Simulation summary

Q: What does PET-OMAD-S (machine-learned potential) give for AlSb [F-43m]?
A: The mean atomic volume is 29 A^3/atom.
As measured, AlSb (F-43m) has a volume of 28.86 Å³/atom (diffraction).

Q: What does PBEsol give for rubidium hexachloroplumbate [Fm3̄m, cubic]?
A: The mean atomic volume is 29 A^3/atom.
Measurements on it find a volume of 29.43 Å³/atom (diffraction).

Task: estimate the rev-vdW-DF2 result for carbon [R3̄m, rhombohedral].
Answer: mean atomic volume 9 A^3/atom
Experimentally, C (Fd-3m) has a volume of 5.67 Å³/atom (293 K, diffraction).

Task: estimate the LDA result for Ir₂CuAl [P4/mmm, tetragonal] (remark: without LO-TO splitting).
Answer: highest optical phonon frequency at Γ 329 cm^-1

Q: What does PBE give for TaSiC₂ [P3m1, trigonal]?
A: The mean atomic volume is 13 A^3/atom.

Task: estimate the LDA (VWN) result for AlB2-type yttrium diboride [P6/mmm, hexagonal] (under biaxial strain of -3.6% in the (0001) plane, other dimensions fixed).
Answer: calculated band gap 0.0 eV
In experiments on unstrained YB2 (P6/mmm), the band gap is 0 eV (metallic, no gap).

Task: estimate the PBEsol result for NiAs-type nickel selenide.
Answer: direction-averaged ρλ 8.306 10⁻¹⁶ Ω m², basal-plane resistivity scaling figure of merit (ρ_0λ) 10.61 10⁻¹⁶ Ω m², ρλ figure of merit for c-axis transport 5.791 10⁻¹⁶ Ω m², ν (Hill average) 0.398, isotropic aggregate V_P 4.791 km s⁻¹ and v_t (polycrystal) 1.972 km s⁻¹

Q: What does PBEsol give for ScNi [Pm3̄m, cubic] (at 8 GPa)?
A: The bulk modulus B_0 is 150 GPa.

Task: estimate the r2SCAN result for L12 MgAg₃ (ε_biax = -0.8% in the (001) plane) (remark: doubtful).
Answer: total energy per atom referenced to zero strain 0.434 meV/atom

Q: What does PET-MAD-S 1.6 (machine-learned potential) give for alpha-molybdenum diboride [P6/mmm, hexagonal] (at 4 GPa)?
A: The wavenumber of the lowest-lying optical phonon at the Brillouin zone centre (negative if imaginary) is 328.9 cm^-1.

Task: estimate the PBEsol result for fcc sodium.
Answer: density ρ 1.051 g/cm³, mean nearest-neighbor separation 3.718 angstrom, a-axis lattice constant 5.257 angstrom and smallest separation between any sodium atom and another atom 3.718 angstrom
As measured, it has a = 5.339 Å (fcc, 78 K, induced by plastic deformation at -253 C). As measured, Na (Im-3m) has a density of 970 kg/m³ (at STP).

Q: What does GW (G₀W₀@PBE) give for zinc blende beryllium telluride (ε_biax = +3.6% in the (110) plane)?
A: The calculated band gap is 2.6 eV.
In the lab, unstrained BeTe (zinc blende, F-43m) shows a band gap of 2.8 eV (300 K, indirect, optical reflection).